Crystal; Symmetry; Case; Functional; Remark; Average volume per atom [Å^3/atom]; expt.
sulvanite Cu3NbS4; P-43m; +2% uniaxial strain along [001]; GGA-PBEsol; -; 20.4; unstrained Cu3NbS4 (P-43m): volume 20.80 Å³/atom (294 K, diffraction)
CaFeSi2O6; C2/c; -; PET-OMat-S (machine-learned potential); -; 11.8; volume 11.23 Å³/atom (100 K, diffraction)
tetragonal ZrOS; P4/nmm; -; GGA-PBEsol; -; 13.4; ZrOS (P213): volume 15.40 Å³/atom (diffraction)
Mg₂Cd₃ZnTe₆; No. 21; -; PET-OMAD-S (machine-learned potential); -; 32.8; -
Ta3Nb5N8; P3m1; -; GGA-PBEsol; -; 10.6; -
WSe3; P-421m; +0.8% biaxial strain in the (001) plane; GFN1-xTB (tight binding); doubtful: it relaxed to a cell whose proportions differ from the given one's by over 8%; 33.3; -
α-cristobalite SiO2; P41212; -; revPBE; -; 14.1; volume 14.36 Å³/atom (301 K, diffraction)
YLuO₃; No. 156; (0001)-plane biaxial strain: +1.5%; LAK; -; 13.7; -
PtNi₃Al₄; No. 6; -; r²SCAN+rVV10; -; 12.6; -
ordered W₀.₇₅Mo₀.₂₅S₀.₇₅Se₁.₂₅; No. 8; (100)-plane biaxial strain: +1.6%; GFN1-xTB (tight binding); -; 18.8; -
heazlewoodite-type Ni₃Se₂; -; -; PET-MAD-S 1.6 (machine-learned potential); -; 14.9; volume 15.22 Å³/atom (diffraction)
ordered Sn₀.₅Ge₀.₅Te; No. 123; (001)-plane biaxial strain: +1%; GGA-PBE; -; 30.7; -
ordered Ba₀.₅Ca₀.₅TiO₃; No. 225; -; GGA-PBEsol; -; 12.0; -
beta-PbF₂; -; -; PET-OMAD-S (machine-learned potential); -; 17.1; volume 18.02 Å³/atom (diffraction)
pyrochlore Cd₂Sb₂O₇; -; (001)-plane biaxial strain: -3%; PET-OMat-S+D3(BJ) (machine-learned potential); -; 12.3; -
CaY; Pm-3m; -; PET-MAD-S 1.6 (machine-learned potential); -; 36.5; -
InGaAlP₃; No. 8; (100)-plane biaxial strain: +0.8%; r²SCAN; -; 22.2; -
WMoGe2Si2; C2/m; -; PET-OMAD-S (machine-learned potential); -; 14.1; -
Y2ScInN4; I-4m2; -; r²SCAN; -; 13.4; -
Ba2Fe4P3As; Amm2; -; GGA-PBE; -; 18.4; -
HfCoNiSi₂; No. 119; -; GGA-PBEsol; -; 13.1; -
ScInGa₂O₆; No. 146; (0001)-plane biaxial strain: +2.25%; MACE-MPA-0 (machine-learned potential); -; 11.5; -
ZrTa₆C₇; No. 166; P = 4 GPa; GGA-PBEsol; -; 11.0; -
ordered Si₀.₅Ge₀.₅; No. 51; -; GGA-PBE; -; 22.1; -